First-principles data

AuCu6Sn5 (Pm), Va_Cu[0] center (next to 2 Cu and 6 Sn), simulation box of 24 atoms / DFT-HSE06 / N(E) within ~0.4 eV of E_F 0.316 states/eV per atom
ScMoO2(11-20) (R-3m), film thickness 6.0 Å / DFT-HSE06 / calculated bandgap energy 0.3 eV
SmCoSb2(101) (P4/nmm), film thickness 7.8 Å / DFT-PBEsol / E_surf 0.8 J m-2
Mg2Cd2SeTe3 (Amm2) / PBEsol+D3(BJ) (remark: doubtful: it includes the strain energy of another functional's geometry) / excess enthalpy over a mechanical mixture of Amm2 Cd4SeTe3 and Amm2 Mg4SeTe3 3.571 meV/atom
Fe3Pt2 (I4/mmm) / DFT-r2SCAN / atomic volume 14 Å³/atom
Zn3S2Te(11-20) (P3m1), film thickness 4.0 Å / HISS / calculated bandgap energy 4.1 eV
Ga3AlP3Sb (P3m1), Ni_Ga center (site 2 of 6), 1 in every 18 substituted / DFT (LDA) (remark: doubtful) / net spin magnetization integrated over the cell 0.992 Bohr magnetons
LaBiO2Se (P2_1/m) / SevenNet-l3i5 (machine-learned potential) / minimum optical phonon frequency ω_min at the Γ point (imaginary modes negative) 54.90 cm-1
WRu3Si2 (P4/mmm) / MS1 / calculated bandgap energy 0.0 eV
Ba2Ag (I4/mmm) / MACE-MPA-0 (machine-learned potential) / arithmetic mean of the Voigt and Reuss shear moduli 9.25 GPa / Young's modulus E in the Hill approximation 23.05 GPa / elastic modulus C11 34.12 GPa / elastic modulus C12 4.52 GPa / elastic modulus C13 7.96 GPa / elastic modulus C33 27.48 GPa
Pd3NiSi4 (Pm), Ni_Pd[0] center (site 3 of 3), simulation box of 32 atoms / r2SCAN+rVV10 / N(E) within ~0.4 eV of E_F 0.289 states/eV per atom
chalcopyrite copper indium telluride, Si_In center, 1 in every 8 substituted / DFT-HSE06 / substitution energy E_sub 2.1 eV
Cs2PdH2 (Pnnm), Pt_Pd center, 1 in every 6 substituted / DFT-PBEsol / lattice constant a 6.805 Å / unit-cell parameter b 8.326 Å / c-axis length 5.426 Å / mean distance between the dopant and its 2 nearest neighbours 1.660 Å / atomic volume change ΔΩ/Ω_0 -0.337 %
In8GaBi2 (Immm) / DFT-r2SCAN / formation energy from the elements 0.0 eV per atom
Ga5AlSn (P4/mmm), C_i[0] center, 28-atom cell, chemical potentials of the pure elements / DFT-r2SCAN (remark: doubtful) / formation enthalpy 4.9 eV
Sr2CuGaO3S(100) (P4/nmm), film thickness 5.8 Å / DFT-HSE06 / calculated bandgap energy 0.7 eV; vs experiment: bulk Sr2CuGaO3S (P4/nmm): band gap = 2.43 eV (powder, diffuse reflectance)
Fe2Co3Ge (P-3m1) / PBEsol+DMFT / maximum long-time d-shell magnetic moment in the paramagnetic phase 2.512 Bohr magnetons / largest instantaneous d-shell magnetic moment 2.732 Bohr magnetons
Hf3Zr4TiN8 (R-3m), S substituting for N (next to 3 Hf and 3 Zr), 1 in 16 / DFT-r2SCAN (remark: doubtful) / substitution energy E_sub 2.9 eV
ZrTi2MoN2 (P2/m) / DFT-r2SCAN / lattice constant a 4.871 Å / unit-cell parameter b 3.037 Å / c-axis length 10.54 Å
La2ZnN2 (I4/mmm), O_N center, 1 in every 10 substituted / SOGGA (remark: doubtful: the cells may differ in a second way, such as a distortion that only some of them made, so their differences needn't come from the stated change) / N(E) within ~0.4 eV of E_F 0.297 states/eV per atom
Sr7Au3 (P6_3mc), Ba_Sr center (site 1 of 3), with 7.14% barium / DFT-r2SCAN / N(E) within ~0.4 eV of E_F 0.807 states/eV per atom
Ba2SrAu3O6 (C2/m) / WC / formation energy from the elements -1.5 eV per atom
silver astatide(110) (F-43m), film thickness 14.1 Å / DFT-PBEsol (remark: doubtful: the cells may differ in a second way, such as a distortion that only some of them made, so their differences needn't come from the stated change) / calculated direct gap E_g,dir 0.747 eV
Ti3Mo13 (Amm2) / HSE12s / N(E) within ~0.4 eV of E_F 0.556 states/eV per atom
Cu3PS4 (Pmn21) / DFT-r2SCAN / calculated max. energy gap near E_F 1.443 eV / calculated ε(lowest unoccupied) − ε(highest occupied) 1.443 eV
Ge2As2Te5 (P-3m1), V substituting for Ge, 1 in 8 / DFT (LDA) / net spin magnetization integrated over the cell 2.974 Bohr magnetons / largest local magnetic moment (spin contribution) 2.547 Bohr magnetons
A15 triniobium tin, W_Sn center, 1 in every 8 substituted / DFT-r2SCAN / substitution energy E_sub 0.3 eV
Pd8GaTe2(010) (P-1), film thickness 12.0 Å / DFT-PBEsol / E_surf 1.1 J m-2
LaPt4CuGa2(11-20) (R-3m), film thickness 10.6 Å / DFT-PBEsol / E_surf 1.4 J m-2
titanium orthosilicate(10-10) (P6_3mc), film thickness 4.8 Å / DFT-r2SCAN / E_vac − E_CBM 5.3 eV
Sc3Pt2Ga3(10-10) (P-62m), film thickness 18.3 Å / HSE12 / WF 3.6 eV
Sr2PtH6(110) (Cmce), film thickness 10.2 Å / N12-SX / calculated direct gap E_g,dir 2.849 eV